First-principles data

Compound  Space group  Functional  Remark  Mean atomic volume [Å3/atom]  experiment
MgZnSnHgTe4  C2  PET-OMAD-S (machine-learned potential)  -  35  -
Pt5Cu4  No. 139  MACE-MPA-0 (machine-learned potential)  -  14  -
PbGeSi14C4  P1  r2SCAN  -  17  -
SnGePb5Si  No. 16  PET-OMAD-S (machine-learned potential)  -  35  -
SrNiCu2  R-3m  PET-OMat-S (machine-learned potential)  -  19  -
Sc5Au4In  No. 123  r2SCAN  -  20  -
EuZn2  No. 74  r2SCAN  -  22  -
Pd4Ag2Hg  No. 71  HSE06  -  16  -
B1 MgTe  -  MACE-MPA-0 (machine-learned potential)  -  27  MgTe (P63mc): volume 32.42 Å³/atom (diffraction)
ordered NbMo2.5W0.5  No. 71  HSE06  -  16  -
InTiF5  No. 44  PET-MAD-S 1.6 (machine-learned potential)  -  19  -
Cs2SiH6  P-3m1  PET-MAD-S 1.6 (machine-learned potential)  doubtful: it relaxed to a cell whose proportions differ from the given one's by over 8%  16  -
ordered Cs0.5K0.5Au  No. 123  MS2  -  35  -
Ag3SbO4  No. 91  r2SCAN  -  14  -
Ti4Fe2As3  Amm2  HSE06  doubtful  15  -
ordered Cd0.8Zn0.2S  No. 82  PBEsol  -  24  -
Ta4Mo2ZnGa3  No. 38  r2SCAN  -  16  -
Zr4RhGe  I422  SevenNet-0 (machine-learned potential)  -  20  -
Sc2ZrO  Cmmm  r2SCAN  -  18  -
ordered Zr0.5Ti0.5TaGe  No. 63  r2SCAN  -  18  -
Lu3InO6  R-3  r2SCAN  -  14  -
Fe2CoNi3  No. 65  MEAM (force field)  -  11  -
CdAlBiTe  No. 8  r2SCAN  -  34  -
Pd10ZnCuBi2  No. 139  r2SCAN  -  17  -
Sc3InTi2Zn2N2  Fmmm  PET-OMat-S (machine-learned potential)  -  16  -
LaPtGa3  No. 42  PBEsol  -  20  -
ordered Sn0.6Si0.2Ge0.2  No. 74  PET-OMAD-S (machine-learned potential)  -  29  -
NbCu2  Immm  r2SCAN  -  14  -
ordered Hf0.4Zr0.6C  No. 12  SevenNet-0 (machine-learned potential)  -  13  -
Sr2TaTiNi2As4  No. 21  r2SCAN  -  21  -
SrBaCdPbTe4  No. 2  r2SCAN  -  36  -
Cd6Te5Se  Cm  PBEsol  -  33  -